Calculated properties

At the PBEsol level, Th3B2C3 in P2/m shows an average volume per atom of 15 Å³ per atom.

At the r2SCAN level, Mg3SeTe2 in Imm2 (+0.75% biaxial strain in the (010) plane) shows an a-axis length of 4.479 Å, a lattice constant b of 13.27 Å, a c-axis lattice parameter of 6.314 Å, a D_calc of 3.603 g/cm^3, an average nearest-neighbour interatomic distance of 2.661 Å and a distance from tellurium to the closest atom in its first coordination shell of 2.789 Å.

At the PBE level, Na2NiCl4 in I41/amd (spins ferromagnetic) shows a maximum atom-resolved spin moment of 1.458 Bohr magnetons.

According to PBE+D3, Na3SbSeS3 in R3m (-0.75% biaxial strain in the (0001) plane) has a calculated direct gap Eg,dir of 1.770 eV.

At the PBE level, YSc2N3 in C2/m (+0.5% biaxial strain in the (001) plane) shows a lowest zone-center optical phonon frequency (negative if imaginary) of 139.2 cm-1.

At the HSE06 level, InGa2PAs2 in P3m1 shows a calculated bandgap energy of 0.6 eV.

According to SevenNet-l3i5 (machine-learned potential), InLi7O4 in Pmmm has an average volume per atom of 11 Å³ per atom.

At the GLLB-SC level, ScCu2InO4 in C2/m (+1.5% uniaxial strain along [001]) shows an electron effective mass of 0.52 mₑ.

According to EAM (force field), AgCo2Cu2 in R3m has a lowest zone-center optical phonon frequency (negative if imaginary) of 48.84 cm-1.

According to GFN1-xTB (tight binding), ordered W0.25Mo0.75SSe in P3m1 (ε_biax = +2% in the (0001) plane, all other strains zero) (remark: doubtful: it relaxed to a cell whose proportions differ from the given one's by over 8%) has a calculated bandgap energy of 0.5 eV.

At the PBE level, Al2NP in R3m shows a lowest zone-center optical phonon frequency (negative if imaginary) of 151.8 cm-1.

According to MACE-MPA-0 (machine-learned potential), BeCdSSe in P3m1 (remark: without LO-TO splitting) has a highest optical phonon frequency at Γ of 517 cm-1.

According to PET-OMat-S (machine-learned potential), CoGe2Pd3 in Amm2 (remark: without LO-TO splitting) has a highest optical phonon frequency at Γ of 223 cm-1.

According to WC, ordered Hf0.5Zr0.5S2 in P2/m (biaxially strained by -2% in the (100) plane) (remark: doubtful) has an electron effective mass of 0.43 mₑ.

At the PBEsol level, Ag2Cd in I4/mmm (-1.5% biaxial strain in the (001) plane) shows an average volume per atom of 18 Å³ per atom.

At the revPBE level, B1 CTa (remark: without LO-TO splitting) shows a highest optical phonon frequency at Γ of 533 cm-1.

At the LDA level, Heusler Co2MnSi shows a DOS within ~0.2 eV of EF of 0.383 states/eV per atom, a Fermi-surface average of vF of 4.230 10⁵ m/s, a spin polarisation near the Fermi level of 58.78 % and a maximum atom-resolved spin moment of 2.800 Bohr magnetons. Experimentally, it has an ordered moment of 3.6 μB (L21, for Mn).

According to PBE, a two-dimensional structure of GaSb3Se4Te2 (biaxial in-plane strain ε = -0.5%) has a calculated direct gap Eg,dir of 0.628 eV.

According to PBE+U, BaGd2PdO5 in P4/mbm has a maximum atom-resolved spin moment of 6.840 Bohr magnetons.

At the LDA level, a two-dimensional structure of GeSb2Se4 (remark: doubtful) shows an electron affinity (EA) of 5.7 eV.

According to PBEsol, ordered Mg0.2Zn0.8S0.8Se0.2 in R3m (biaxially strained by +1.2% in the (0001) plane) has an electron effective mass of 0.16 mₑ.

At the PBE level, Fe in I4/mmm shows an average volume per atom of 11 Å³ per atom. When Fe (Im-3m) is measured, the volume is 11.76 Å³/atom (298 K, diffraction).

According to PBE, C7GeSi6 in R3m has a calculated direct gap Eg,dir of 3.158 eV.

According to SevenNet-l3i5 (machine-learned potential), Hf2N in P4_2/mnm (biaxially strained by +3.6% in the (001) plane) has an E_strained − E_unstrained of 32.94 meV per atom and a half-trace of the in-plane stress tensor (compression negative) of 9.014 GPa.